Computed values

According to r2SCAN+rVV10 and r2SCAN, orthorhombic silver aluminum telluride in Pmn2<sub>1</sub> has a Fröhlich polaron constant α of conduction electrons of 0.165, an E<sub>b</sub> (electron polaron) of 4.8 meV, a polaron mass for electrons of 0.13 m₀, an α<sub>h</sub> of 0.349, a hole-polaron binding energy E<sub>b</sub> of 10 meV and an effective mass of the hole polaron of 0.50 m₀.

At the r2SCAN+rVV10 level, monoclinic CrSb<sub>2</sub>S<sub>6</sub> in C2/m shows a maximum phonon frequency of 372 cm^-1, a mean vibrational frequency of 209 cm^-1, a Debye temp. (from avg. phonon frequency) of 401 K, a widest gap in the phonon density of states of 0 cm^-1, a ZPVE of 38.9 meV/atom and a mass-specific isochoric heat capacity at 298 K of 0.418 J/g·K.

According to HSE06 + spin-orbit coupling, electrons in SrGeSe2 in Pmc21 has a Seebeck coefficient at 600 K and a carrier concentration of 1e+18 cm⁻³ of -450 μV K⁻¹, a Seebeck coefficient at 600 K and a carrier concentration of 1e+19 cm⁻³ of -256 μV K⁻¹ and a Seebeck coefficient at 600 K and a carrier concentration of 1e+20 cm⁻³ of -96 μV K⁻¹.

According to r2SCAN + spin-orbit coupling, lautite (CuAsS) in Pnma (remark: The undoped crystal's own electrons and holes change the coefficient by 10 μV/K or more up to 10¹⁹ per cm³ at 300 K, up to 10²⁰ at 600 K and up to 10²⁰ at 900 K, and the second set's often at heavier doping and lower temperature too. Those values, of which some even have their sign reversed, hang on the overlap, and on giving electrons and holes the same relaxation time. r2SCAN can close a real gap. HSE06 gives these bands a gap of 0.57 eV) has an intrinsic carrier density at 300 K of 9.2e+18 cm^-3, an intrinsic carrier density at 600 K of 3.5e+19 cm^-3 and an intrinsic carrier density at 900 K of 8e+19 cm^-3.

At the DFT (r2SCAN) level, C15 TaCo<sub>2</sub> in Fd-3m shows an average on-site harmonic force constant for tantalum of 137 N/m and an average on-site harmonic force constant for cobalt of 200 N/m.

In experiments on Zr3Au (Pm-3n), the volume is 20.64 Å³/atom (diffraction). According to DFT (r2SCAN), A15 Zr<sub>3</sub>Au has a zero-point volume expansion of 0.24 % of volume, a volume V at T = 300 K of 21.07 Å3/atom, a density at 300 K of 9.27 g/cm^3, a B<sub>static</sub> of 124 GPa, a bulk modulus at 0 K of 122 GPa and a bulk modulus at 300 K of 120 GPa.

At the DFT (r2SCAN) level, rhombohedral magnesium zinc sulfide (MgZnS<sub>2</sub>) in R3m shows a largest linear electro-optic coefficient of 1.36 pm/V, a (n³r)_max of 13.4 pm/V and a maximum n³r/ε with ε along the applied field of 1.77 pm/V.

According to DFT (r2SCAN), GaAlF6 in R-3 (at 600 K) has a lattice contribution to the thermal conductivity of 6.0 W/(m·K), an isotope-pure lattice thermal conductivity (LTC) of 6.0 W/(m·K), a κ<sub>ph</sub> with boundary scattering for 100 nm grains of 5.1 W/(m·K), a phononic thermal diffusivity of 1.7 mm²/s, a C<sub>V</sub> per unit volume of 3.48 MJ/(m³ K) and a heat-capacity-weighted anharmonic linewidth-to-frequency ratio in percent of 3.5.